Calculated properties

compound, space group, case, theory, remark, volume [Å3/atom], lab value
La2Y3PdPt, P-1, -, DFT-PBEsol, -, 27, -
CZGeSe, Ama2, -, DFT-PBEsol, -, 22, Cu2ZnGeSe4 (I-42m): volume 21.73 Å³/atom (diffraction)
Ga2B2As3Sb, P3m1, "biaxial ε∥ = -1%, (10-10) plane", PET-MAD-S 1.6 (machine-learned potential), -, 19, -
AgSc2CSn, P4/mmm, -, MACE-MPA-0 (machine-learned potential), -, 18, -
Ag2GeSSe2, Cmc21, +1.2% biaxial strain in the (001) plane, DFT-PBEsol, -, 24, -
alpha-PbO2-type tin(IV) oxide, Pbcn, "biaxial ε∥ = -3%, (100) plane", DFT-r2SCAN, -, 12, unstrained SnO2 (P42/mnm): volume 11.92 Å³/atom (diffraction)
Ta2HfC, Cmmm, -, DFT-PBEsol, -, 16, -
Sb2Te3, R-3c, -, r²SCAN-L, -, 37, Sb2Te3 (R-3m): volume 31.24 Å³/atom (diffraction)
MgSnSTe, Amm2, -, MS-B86bl, -, 27, -
GaFeMn2, P4/mmm, -, SevenNet-l3i5 (machine-learned potential), -, 13, -
InCa5, C2/m, -, DFT-PBEsol, -, 36, -
CaPt5, P6/mmm, -, DFT-r2SCAN, -, 18, -
L12-ordered PtFe3, -, moments aligned in the same direction, mBEEF, -, 13, PtFe3 (Pm-3m): volume 14.49 Å³/atom (diffraction)
ScGa2, Cmcm, -, DFT-PBEsol, -, 18, ScGa2 (Imma): volume 18.06 Å³/atom (diffraction)
AgCo7, P-6m2, +1.2% axial strain in the [11-20] direction, EAM (force field), -, 12, -
selenious anhydride, P1, -, optB88-vdW, -, 16, "SeO2 (P42/mbc): volume 14.58 Å³/atom (139 K, diffraction)"
ZrCaN2, P4/mmm, "ordered, space group P2/m, 67% unlike pairs", DFT-PBEsol, -, 13, -
SnSiSe, P4/nmm, -, DFT-r2SCAN, -, 23, -
SnIn3Ag12, P4/mmm, -, r²SCAN+D3(BJ), -, 18, -
ZnPd6Cr, P4/mmm, moments aligned in the same direction, DFT-PBEsol, -, 14, -
PdMnCo2, P4/nmm, -, DFT-r2SCAN, doubtful, 13, -
RuCrTe, Cmcm, at 4 gigapascals, vdW-DF3-opt1, -, 18, -
AlK2F6, P-3m1, -, SevenNet-0 (machine-learned potential), -, 15, -
CoRuNb, P63/mmc, -, AM05, -, 13, -